compound & symmetry & method & remark & result & expt. \\
\hline
Y5Sn3 & P63/mcm & rev-vdW-DF2 & - & lattice constant a 8.910 Å; lattice constant c 6.526 Å & a = 8.902, c = 6.536 Å (hexagonal, hP16) \\
sulvanite Cu3NbS4 & - & RPBE & - & lattice constant a 5.639 Å & a = 5.5 Å (294 K, diffraction) \\
B2 RuAl & - & HSEsol & - & lattice constant a 2.955 Å & a = 2.992 Å (diffraction) \\
celestine (SrSO4) & - & MS2 & - & lattice constant a 8.367 Å; lattice constant b 5.348 Å; lattice constant c 6.878 Å & a = 8.371, b = 5.355, c = 6.87 Å (diffraction, on the paper's own axes) \\
CsTmCdTe3 & Cmcm & vdW-DF-cx & - & lattice constant a 4.420 Å; lattice constant b 16.663 Å; lattice constant c 11.590 Å & a = 4.457, b = 16.824, c = 11.696 Å (293 K, diffraction, on the paper's own axes) \\
alpha-SnSe & - & r2SCAN & - & lattice constant a 11.655 Å; lattice constant b 4.120 Å; lattice constant c 4.704 Å & a = 11.48 Å (orthorhombic Pnma, Pnma setting, powder X-ray diffraction, on the paper's own axes) \\
beta-SrCN2 & R-3m & B3LYP & - & lattice constant a 4.014 Å; lattice constant c 15.177 Å & a = 3.973, c = 15.028 Å (293 K, diffraction) \\
BaMnO3 & P63mc & BEEF-vdW & - & lattice constant a 5.785 Å; lattice constant c 4.856 Å & a = 5.672 Å (α, BaNiO3 type, X-ray diffraction) \\
spinel Co3O4 & - & BEEF-vdW & - & lattice constant a 8.163 Å & a = 8.083 Å (normal spinel, powder XRD) \\
ZrIrSn & P-62c & PBEsol & - & lattice constant a 7.316 Å; lattice constant c 7.299 Å & a = 7.321, c = 7.322 Å (single crystal, single-crystal X-ray diffraction) \\
Cs3Cu2I5 & Pnma & r2SCAN0 & - & lattice constant a 10.262 Å; lattice constant b 11.709 Å; lattice constant c 14.506 Å & a = 10.174, b = 11.653, c = 14.362 Å (diffraction, on the paper's own axes) \\
argyrodite (Ag8GeS6) & - & PBEsol & it relaxed far from the starting structure & lattice constant a 14.923 Å; lattice constant b 7.355 Å; lattice constant c 10.466 Å & a = 15.149, b = 7.476, c = 10.589 Å (diffraction, on the paper's own axes) \\
BaMgF4 & Cmc21 & r2SCAN & - & lattice constant a 4.126 Å; lattice constant b 14.478 Å; lattice constant c 5.817 Å & a = 4.129, b = 14.513, c = 5.818 Å (295 K, powder X-ray diffraction, on the paper's own axes) \\
perovskite YTiO3 & Pnma & r2SCAN+U & - & lattice constant a 5.725 Å; lattice constant b 7.613 Å; lattice constant c 5.332 Å & a = 5.672 Å (295 K, X-ray diffraction, on the paper's own axes) \\
Bi2O2Se & I4/mmm & rev-vdW-DF2 & - & lattice constant a 3.907 Å; lattice constant c 12.289 Å & a = 3.886, c = 12.207 Å (high-resolution X-ray diffraction) \\
C15 GdPt2 & - & B3LYP & - & lattice constant a 7.796 Å & a = 7.634 Å (diffraction) \\